| crystal | symmetry | system | expt. | functional | remark | result |
|---|---|---|---|---|---|---|
| Zr₅TaSi₄ | P4/m | - | - | DFT-r2SCAN | - | modulus of rigidity (G) 103 GPa; Young's modulus 251 GPa |
| Cu₂Te₃ | C2/m | - | - | optB86b-vdW | - | D_calc 7.33 g/cm^3; formation energy ΔEcp relative to the most competing phases 34 meV per atom; total DOS at the Fermi energy 0.41 per eV per atom |
| chalcopyrite CuGaS2 | I-42d | - | - | the study of doping limits (r2SCAN, against HSE06's band edges) | - | EC − EF at the n-type doping limit 0.705 eV; p-type doping limit relative to the valence band maximum -0.33 eV |
| Gd₈Ga₇AlO₂₄ (021) | P-1 | - | - | DFT-r2SCAN | - | surface energy 1.41 J m-2 |
| Mn₇Si₃O₁₄ | P2₁ | neutral V(Si) center, Si-rich chemical potentials | - | DFT-r2SCAN | - | formation energy 5.95 eV |
| Fe3C-type Pt₃Si (031) | - | - | - | DFT-r2SCAN | - | surface energy 1.62 J m-2 |
| rock-salt strontium monoxide | Fm-3m | - | formation enthalpy = -141 kcal/mol (rock salt) | r2SCAN0 | - | enthalpy of formation -2.96 eV per atom |
| KCdCl3 | Pnma | - | - | QSGW with the vertex | - | QP energy gap at the vertex-corrected QSGW level 6.99 eV; minimum vertical gap Eg,dir at the vertex-corrected QSGW level 7.25 eV |
| Sc4CS2 | R-3m | - | - | DFT-r2SCAN | - | surface energy weighted by Wulff facet area fractions 0.93 J m-2; Wulff area ratio A_{hkl}/A_total for the dominant form 81 %; equilibrium morphology flatness 1.005; crystal elongation from the Wulff construction 1; Wulff crystal sphericity 0.84; E_form (5 nm NP) -1.310 eV per atom |
| Ca₂Mg₂P₃ | C2/m | - | - | r2SCAN+rVV10 | - | crystal elongation from the Wulff construction 1.02; equilibrium morphology flatness 1.08; Wulff area ratio A_{hkl}/A_total for the dominant form 33 %; surface energy weighted by Wulff facet area fractions 0.88 J m-2; E_form (5 nm NP) -0.980 eV per atom; Wulff crystal sphericity 0.90 |
| Hf₂In | I4/mcm | - | - | DFT-r2SCAN | - | net magnetic moment μ 0.00 Bohr magnetons per atom |
| LaNiZn | P-62m | spin-unpolarized | - | DFT-r2SCAN | - | average volume per atom 19.7 Å³/atom |
| Ac2Ni2Cl | R-3m | (0001) surface | - | RPBE | relaxed again to a volume 9% larger than its try's | RPBE adsorption energy of H -0.34 eV |
| CaCO3 | P-1 | - | volume = 11.35 Å³/atom (293 K, diffraction) | DFT-r2SCAN | - | average volume per atom 12.0 Å³/atom |
| Cu₂CdSnSe₂S₂ | C2 | - | - | r2SCAN with spin-orbit coupling | - | r2SCAN spin splitting at the conduction band minimum 8 meV; linear spin-splitting coefficient at the conduction band minimum (r2SCAN) 0.80 eV Å; proportion of Rashba-type spin texture at the CB edge calculated with r²SCAN 70 %; fraction of the CBM spin texture along a single axis (r2SCAN) 65 %; overall proportion of CBM spin polarization along one axis from r2SCAN 64 %; ΔE_valley (VBM, r2SCAN) 0.000 meV |
| antiperovskite Sr3SnO | Pm-3m | - | - | HSEsol | - | net magnetic moment μ 0.00 Bohr magnetons per atom |
| TbCu₂Ga₃ | P6/mmm | - | - | DFT-r2SCAN | - | modulus of rigidity (G) 61 GPa; Young's modulus 154 GPa |
| Na5Gd4Si4O16F | I-4 | - | - | DFT-HSE06 | - | theoretical energy gap 6.51 eV |
| CaPtSi (100) | P2₁3 | - | - | DFT-r2SCAN | - | work function 3.60 eV |
| TlI₇ | P-1 | - | - | r2SCAN+rVV10 | - | net magnetic moment μ 0.00 Bohr magnetons per atom |
| dicalcium silicide | Fm-3m | - | - | DFT-r2SCAN | - | net magnetic moment μ 0.00 Bohr magnetons per atom |
| TaWSi₄ | P4/mmm | - | - | DFT-r2SCAN | - | net magnetic moment μ 0.00 Bohr magnetons per atom |
| TaPd₁₂In₃ (102) | I4/mmm | - | - | DFT-r2SCAN | - | surface energy 1.42 J m-2 |
| W3Cr5 | Amm2 | - | - | DFT-r2SCAN | - | modulus of rigidity (G) 126 GPa; Young's modulus 308 GPa |